Q: What does PBE+D3(BJ) give for a sheet of 4Hc-tantalum(IV) selenide (P6_3mc) (1 layer)?
A: The work function Φ is 5.4 eV.
As measured, TaSe2 (P63/mmc) has a work function of 5.5 eV (film, 4 layers, in-situ ultraviolet photoemission).

Q: What does HSE06 give for boron on a lattice site in a sheet of C (carbon) (1 in 32)?
A: The work function Φ is 5.2 eV.

Task: estimate the PBE result for a (110)-oriented surface of tetragonal TiIn (P4/mmm) (4.2 Å film).
Answer: work function Φ 4.1 eV

Q: What does PBE give for a (001)-oriented surface of B19 TiPd (9.8 Å film)?
A: The work function Φ is 3.9 eV.

Task: estimate the LDA result for a sheet of rhombohedral TaSTe (R3m) (4 layers) (remark: doubtful).
Answer: work function Φ 5.1 eV

Q: What does revPBE give for a (110) film of HfC (hafnium(IV) carbide) (about 14 Å thick)?
A: The work function Φ is 3.4 eV.

Q: What does PBE give for a (010)-oriented surface of orthorhombic MnFeCo2 (Imm2) (4.0 Å film)?
A: The work function Φ is 4.3 eV.

Task: estimate the PBE result for a (110) film of GaBi (gallium bismide) (about 13 Å thick, with As for the outermost Bi).
Answer: work function Φ 4.3 eV

Q: What does PBEsol give for a (11-20)-oriented surface of trigonal Ti2ZrCN2 (P3m1) (9.3 Å film)?
A: The work function Φ is 3.2 eV.

Q: What does r2SCAN give for a (100)-oriented surface of tetragonal Li2Sn5 (P4/mbm) (5.1 Å film)?
A: The work function Φ is 3.8 eV.

Q: What does r²SCAN+SOC give for a (010)-oriented surface of orthorhombic TiTaAl4 (Amm2) (3.9 Å film)?
A: The work function Φ is 4.2 eV.

Task: estimate the PBE result for a (11-20)-oriented surface of rhombohedral HfNbC2 (R-3m) (8.0 Å film).
Answer: work function Φ 3.6 eV

Task: estimate the RPBE result for a (11-20)-oriented surface of rhombohedral Cd2NF (R-3m) (5.2 Å film).
Answer: work function Φ 4.1 eV

Q: What does PBE+D3(BJ) give for a sheet of monoclinic YTaSe6 (Pm) (2 layers) (remark: doubtful)?
A: The work function Φ is 5.5 eV.

Task: estimate the PBEsol result for a neutral vacancy on the titanium sublattice (site 3 of 3) in a sheet of ZrTi3Te4P2 (20-atom cell) (remark: doubtful).
Answer: work function Φ 4.9 eV

Q: What does PBEsol give for the (001) surface of Pd (Fm-3m) (5.8 Å film)?
A: The work function Φ is 5.3 eV.
Experiment gives Pd (Fm-3m) a work function of 5.22 eV (polycrystal, photoelectric effect).